Calculated properties

r2SCAN gives GaAl2P2As (space group P3m1) (+2% uniaxial strain along [11-20]) a lattice constant a of 3.915 Å, a lattice constant c of 9.550 Å, a density of 3.370 g/cm³, a mean distance to the nearest neighbour of 2.380 Å, a shortest distance from Ga to its first shell of neighbours of 2.386 Å and a longest distance from Ga to its first shell of neighbours of 2.452 Å.
r2SCAN gives Pb4SSe2Te (space group #123) a lattice constant a of 4.410 Å, a lattice constant c of 12.44 Å, a density of 7.868 g/cm³, a mean distance to the nearest neighbour of 3.034 Å, a shortest distance from Te to its first shell of neighbours of 3.119 Å and a longest distance from Te to its first shell of neighbours of 3.269 Å.
HSE06+D3 predicts that epsilon-InSe has a lattice constant a of 4.029 Å, a lattice constant c of 17.11 Å, a density of 5.352 g/cm³, a mean distance to the nearest neighbour of 2.640 Å, a shortest distance from Se to its first shell of neighbours of 2.639 Å and a longest distance from Se to its first shell of neighbours of 2.640 Å. In experiments on InSe (P-6m2), a = 4.005, c = 16.64 Å (X-ray diffraction). In experiments on InSe (phase not stated), the density is 5.55 g/cm³.
PBEsol gives Sc2GeTe4 (space group #12) a lattice constant a of 15.30 Å, a lattice constant b of 4.095 Å, a lattice constant c of 7.122 Å, a density of 5.578 g/cm³, a mean distance to the nearest neighbour of 2.887 Å and a β of the conventional cell of 116.1 °.
PBEsol gives MnCuGa (space group P63/mmc) a lattice constant a of 4.086 Å, a lattice constant c of 5.252 Å, a density of 8.232 g/cm³ and a mean distance to the nearest neighbour of 2.448 Å.
r2SCAN gives K2Zn2AsSb (space group P-6m2) a lattice constant a of 4.384 Å, a lattice constant c of 10.38 Å, a density of 3.899 g/cm³ and a mean distance to the nearest neighbour of 2.875 Å.
r2SCAN gives WP (space group I41md) a lattice constant a of 3.220 Å, a lattice constant c of 11.17 Å, a density of 12.32 g/cm³ and a mean distance to the nearest neighbour of 2.456 Å. In experiments on WP (MnP-type, Pnma), the density is 12.3 g/cm³.
r2SCAN predicts that Mn2RhB2 (space group #65) has a lattice constant a of 2.976 Å, a lattice constant b of 10.94 Å, a lattice constant c of 3.075 Å, a density of 7.774 g/cm³, a mean distance to the nearest neighbour of 2.057 Å and a shortest distance from Rh to its first shell of neighbours of 2.253 Å.
r2SCAN gives MgY4Ga3 (space group #123) a lattice constant a of 5.102 Å, a lattice constant c of 7.236 Å, a density of 5.194 g/cm³ and a mean distance to the nearest neighbour of 3.112 Å.
r2SCAN predicts that CoAuCu (space group P3m1) (+3% biaxial strain in the (11-20) plane) has a lattice constant a of 2.756 Å, a lattice constant c of 6.690 Å, a density of 12.39 g/cm³, a mean distance to the nearest neighbour of 2.583 Å, a shortest distance from Cu to its first shell of neighbours of 2.551 Å and a longest distance from Cu to its first shell of neighbours of 2.866 Å.
r2SCAN gives La3AuZn2 (space group #123) a lattice constant a of 3.781 Å, a lattice constant c of 11.15 Å, a density of 7.754 g/cm³ and a mean distance to the nearest neighbour of 3.238 Å.
r2SCAN gives In2ZrCl6 (space group #164) a lattice constant a of 7.144 Å, a lattice constant c of 5.910 Å, a density of 3.392 g/cm³, a mean distance to the nearest neighbour of 2.627 Å and a mean distance from In to its 12 nearest neighbours of 3.609 Å.